Lattice constant a: theory against experiment

### hexagonal YSi2
| source | value | notes |
|---|---|---|
| vdW-DF2 | 4.191 Å | calculated |
| r2SCAN meta-GGA | 4.079 Å | calculated |
| DFT (PBEsol) | 4.072 Å | calculated |
| PBE0 | 4.037 Å | calculated |
| DFT-LDA | 4.034 Å | calculated |
| expt. | 3.83 Å | diffraction |

### Ca2Cu6P5 (I4/mmm)
| source | value | notes |
|---|---|---|
| r2SCAN meta-GGA | 3.991 Å | calculated |
| DFT (PBE) | 4.015 Å | calculated |
| expt. | 4.017 Å | tetragonal, single and double Cu-P layers, 300 K, powder XRD |
| expt. | 4.015 Å | - |

### haydeeite (Cu3Mg(OH)6Cl2)
| source | value | notes |
|---|---|---|
| DFT-LDA | 6.1 Å | calculated |
| DFT (PBEsol) | 6.205 Å | calculated |
| r2SCAN meta-GGA | 6.227 Å | calculated |
| HSE06 hybrid DFT | 6.274 Å | calculated |
| DFT (PBE) | 6.325 Å | calculated |
| expt. | 6.273 Å | 293 K, diffraction |

### double perovskite Ba2MnWO6 (Fm-3m)
| source | value | notes |
|---|---|---|
| DFT (PBEsol) | 8.173 Å | calculated |
| PBE+U | 8.317 Å | calculated |
| expt. | 8.203 Å | X-ray powder diffraction |

### kesterite Ag2ZnSnS4
| source | value | notes |
|---|---|---|
| HSE06 hybrid DFT | 5.838 Å | calculated |
| r2SCAN meta-GGA | 5.818 Å | calculated |
| DFT (PBEsol) | 5.716 Å | calculated |
| expt. | 5.813 Å | 295 K, joint neutron and X-ray powder Rietveld refinement |

### Heusler ZrNi2Ga
| source | value | notes |
|---|---|---|
| r2SCAN meta-GGA | 6.063 Å | calculated |
| DFT (PBEsol) | 6.033 Å | calculated |
| expt. | 6.103 Å | diffraction |
| expt. | 6.098 Å | L2_1 Heusler, polycrystal, 300 K, powder XRD Rietveld |

### ErMnNi4 (F-43m)
| source | value | notes |
|---|---|---|
| DFT (PBEsol) | 6.792 Å | calculated |
| expt. | 6.96 Å | polycrystal, Debye-Scherrer X-ray diffraction |

### B20 MnSi (P213)
| source | value | notes |
|---|---|---|
| HSE06 hybrid DFT | 4.743 Å | calculated |
| PBE0 | 4.72 Å | calculated |
| DFT (PBE) | 4.518 Å | calculated |
| DFT (PBEsol) | 4.472 Å | calculated |
| r2SCAN meta-GGA | 4.556 Å | calculated |
| expt. | 4.56 Å | cubic |
| expt. | 4.557 Å | cubic |

### Mn3P (I-4)
| source | value | notes |
|---|---|---|
| DFT (PBEsol) | 8.779 Å | calculated |
| expt. | 9.181 Å | Fe3P type |
| expt. | 9.179 Å | tetragonal Ni3P-type, powder, 300 K, X-ray diffraction |

### Bi2Te (P-3m1)
| source | value | notes |
|---|---|---|
| r2SCAN+D3(BJ) | 4.465 Å | calculated |
| DFT-LDA | 4.438 Å | calculated |
| expt. | 4.465 Å | powder XRD |
| expt. | 4.469 Å | 295 K, synchrotron powder XRD |
| expt. | 4.468 Å | powder XRD |

### Na3AuS2 (R-3c)
| source | value | notes |
|---|---|---|
| r2SCAN meta-GGA | 7.593 Å | calculated |
| DFT (PBEsol) | 7.616 Å | calculated |
| expt. | 7.623 Å | single crystal, X-ray diffraction |

### TbCuAs2 (P4/nmm)
| source | value | notes |
|---|---|---|
| DFT (PBEsol) | 3.881 Å | calculated |
| expt. | 3.882 Å | ZrCuSi2 type, 11 K, high-resolution neutron powder diffraction |
| expt. | 3.901 Å | powder X-ray diffraction |